Calculated properties

| Compound | Space group | System | Method | Remark | Result | observed |
|---|---|---|---|---|---|---|
| ZnPbO3 | R-3 | - | GGA-PBEsol | - | theoretical bandgap 0.00 eV | - |
| PtCu2Sn2 | P-6m2 | - | GGA-PBEsol | without LO-TO splitting | highest-frequency Γ mode without LO–TO splitting 218 cm⁻¹ | - |
| Ca2SbPtN2 | Pmmm | - | LDA | - | density of states within about 0.2 eV of the Fermi energy 0.331 states/eV per atom | - |
| LaAuSe2 | Pnnm | -3% biaxial strain in the (010) plane | GGA-PBEsol | - | E(ε) − E(0) 5.155 meV per atom; direction-averaged in-plane stress σip (positive for tension) -1.011 GPa | - |
| zincblende BeSe | - | -2.4% biaxial strain in the (111) plane | evGW0@r2SCAN | - | theoretical bandgap 3.89 eV | unstrained BeSe (F-43m): band gap 4.2 eV |
| K2Li2ZrSe4 | C2/m | - | MACE-MPA-0+D3(BJ) (machine-learned potential) | - | formation energy per atom -1.39 eV/atom | - |
| Sn5C | I-4m2 | - | HSE06 | - | theoretical bandgap 0.00 eV | - |
| RuCu8 | I4/mmm | - | HSE06 | - | formation energy per atom 0.16 eV/atom | - |
| Ba2SiO4 | Fddd | - | SCAN+rVV10 | - | theoretical bandgap 4.55 eV | - |
| HfZr2MoN4 | P-6m2 | - | GGA-PBEsol | - | bulk modulus B0 286 GPa | - |
| Ba2AuO2Cl | R-3m | - | HISS | - | volume per atom 25.8 Å³ per atom | - |
| beta-SrCN2 | - | - | GGA-PBEsol | - | volume per atom 16.9 Å³ per atom | volume 17.12 Å³/atom (293 K, diffraction) |
| ordered MgSi0.5Ge0.5O3 | R3 | - | GGA-PBEsol | - | static relative permittivity 10.1 | - |
| SrAgLaIn | P4mm | - | r²SCAN | - | density ρ 6.127 g/cm³; mean distance to the closest neighbouring atom 3.352 angstrom; lattice parameter along the a axis 3.872 angstrom; length of lattice vector c 8.120 angstrom; average Ag-site bond length (14 nearest neighbors) 3.605 angstrom | - |
| InBiO4 | Cmmm | +1.5% biaxial strain in the (001) plane | HISS | - | theoretical bandgap 2.07 eV | - |
| HfMo2N | Cmmm | - | HSE06 | - | formation energy per atom -0.42 eV/atom | - |
| MnP-type PtGe | Pnma | +1.5% biaxial strain in the (100) plane | SevenNet-0 (machine-learned potential) | - | lowest ω_opt(Γ) (< 0 if imaginary) 11.31 cm⁻¹ | - |
| ordered NaSn0.5Ge0.5Cl3 | R3 | - | LDA | - | theoretical direct band gap 2.489 eV | - |
| ordered In0.6Al0.4P0.8Sb0.2 | R3m | - | GGA-PBEsol | - | lowest ω_opt(Γ) (< 0 if imaginary) 28.15 cm⁻¹ | - |
| KLiTe | P6_3/mmc | - | GGA-PBEsol | - | volume per atom 30.3 Å³ per atom | KLiTe (P4/nmm): volume 30.12 Å³/atom (diffraction) |
| CuCl3 | C2/m | -3.6% uniaxial strain along [001] | HSE06+D3(BJ) | - | theoretical bandgap 1.63 eV | - |
| AgTlS | P-6m2 | - | GGA-PBEsol | - | formation energy per atom -0.19 eV/atom | AgTlS (phase not stated): formation enthalpy -73.3 kJ/mol (298 K, EMF) |
| Zn5S2Se3 | I-4m2 | - | PET-OMat-S (machine-learned potential) | - | formation energy per atom -0.75 eV/atom | - |
| CrRh | P4/mmm | - | r²SCAN | - | lattice parameter along the a axis 2.623 angstrom; length of lattice vector c 3.662 angstrom; density ρ 10.21 g/cm³; mean distance to the closest neighbouring atom 2.606 angstrom; average nearest-neighbor distance around Rh (CN = 12) 2.612 angstrom | - |
| Zn6SeSTe4 | I222 | -1.6% biaxial strain in the (010) plane | r2SCAN+rVV10 | - | volume per atom 22.8 Å³ per atom | - |
| LiScRhSb | F-43m | - | PET-OMAD-S (machine-learned potential) | - | lowest ω_opt(Γ) (< 0 if imaginary) 150.9 cm⁻¹; average κL at 300 K 6.959 W m⁻¹ K⁻¹; mean κ_lat of the monoisotopic crystal at T = 300 K 6.995 W m⁻¹ K⁻¹ | - |
| TiSi3C4 | P3m1 | at 2.5 GPa | DD-RSH-CAM | - | theoretical direct band gap 2.224 eV | - |
| CMo2 | P-3m1 | - | r²SCAN | - | lattice parameter along the a axis 3.053 angstrom; length of lattice vector c 4.642 angstrom; density ρ 9.037 g/cm³; mean distance to the closest neighbouring atom 2.111 angstrom; average nearest-neighbor distance around Mo (CN = 3) 2.111 angstrom | a = 3.002, c = 4.729 Å (Mo2C type, pseudohexagonal), density 9.06 g/cm³ (Mo2C type, hexagonal, x-ray) |
| AuCuCoSn | P3m1 | - | HSE06 | - | ΘD (elastic) 185.7 K | - |
| Ag3NbS2TeSe | Cm | +1% biaxial strain in the (001) plane | GGA-PBEsol | - | lowest ω_opt(Γ) (< 0 if imaginary) 45.25 cm⁻¹; mean high-frequency relative permittivity 6.185; isotropically averaged refractive index n(λ → ∞) 2.487 | - |
| ScAgPdIn | F-43m | - | optB88-vdW | - | formation energy per atom -0.56 eV/atom | - |
| PF3 | Ama2 | at 1.5 GPa | rVV10 | without LO-TO splitting | highest-frequency Γ mode without LO–TO splitting 775 cm⁻¹ | - |